First-principles data

Q: What does DFT (LDA) give for MoCr2ZrN4 (space group P3m1, no. 156) (remark: not the ground state; doubtful: the run may have ended in a false, metastable or unconverged electronic or spin state)?
A: The net magnetization is 0.14 μB per atom.

Q: What does DFT-PBE give for SiC (space group P63/mmc, no. 194)?
A: The density ρ is 3.901 g/cm^3, the mean NN distance is 2.044 Å, the lattice parameter along the a axis is 2.876 Å, the c-axis length is 4.764 Å and the shortest Si nearest-neighbor distance is 2.044 Å.
Experimentally, SiC (alpha, wurtzite, P63mc) has a density of 3.21 g/cm³ (300 K).

Task: estimate the PBE+U result for monoclinic VAg3O4.
Answer: atomic volume 15.4 Å³ per atom
Experiment gives it a volume of 14.58 Å³/atom (100 K, diffraction).

Q: What does PBE+U give for VHfF7 (space group P21)?
A: The formation enthalpy is -3.70 eV atom⁻¹.

Q: What does DFT-PBEsol give for SnTi2Sr3O9 (space group P4/mmm, no. 123) (uniaxial [001] strain of -1.6%)?
A: The atomic volume is 12.3 Å³ per atom.

Task: estimate the DFT-PBEsol result for Mo2TlScO8 (space group P-3m1, no. 164) (uniaxial [0001] strain of +1.2%).
Answer: lattice parameter along the a axis 5.799 Å, c-axis length 7.435 Å, density ρ 4.365 g/cm^3, mean NN distance 1.887 Å, shortest bond length from Mo to its first coordination sphere 1.726 Å and maximum first-shell Mo–neighbour separation r_max 1.782 Å

Q: What does MACE-MPA-0 (machine-learned potential) give for a 2D sheet of Bi2Te3 (remark: without LO-TO splitting)?
A: The highest-frequency Γ mode without LO–TO splitting is 162 cm-1.

Task: estimate the DFT-r2SCAN result for Fe2SbTe (space group P-6m2, no. 187) (uniaxial [0001] strain of +0.8%).
Answer: net magnetization 0.88 μB per atom

Task: estimate the DFT-r2SCAN result for Pt2Al (space group I4/mmm, no. 139).
Answer: theoretical E_g 0.00 eV

Q: What does DFT-PBE give for tiemannite (HgSe)?
A: The shear modulus (VRH average) is 13.71 GPa, the Hill-averaged Young's modulus is 37.18 GPa, the C11 is 52.68 GPa, the C12 is 38.20 GPa, the C44 is 20.99 GPa and the Poisson's ratio (Hill) is 0.356.
Experiment gives it a shear modulus of 14.8 GPa (isotropic average of measured elastic constants), a C11 of 61 GPa (cubic), a C12 of 44 GPa (300 K), a C44 of 22.7 GPa (zinc blende, 292 K, ultrasound) and a Poisson's ratio of 0.361 (isotropic average of measured elastic constants).

Q: What does DFT-r2SCAN give for AlCuNi2 (space group P3m1, no. 156)?
A: The atomic volume is 11.3 Å³ per atom.

Q: What does DFT-r2SCAN give for NbP (space group F-43m, no. 216)?
A: The electronic density of states near the Fermi level (within about 0.2 eV) is 0.993 states/eV per atom and the Fermi velocity averaged over the Fermi surface is 3.254 10⁵ m/s.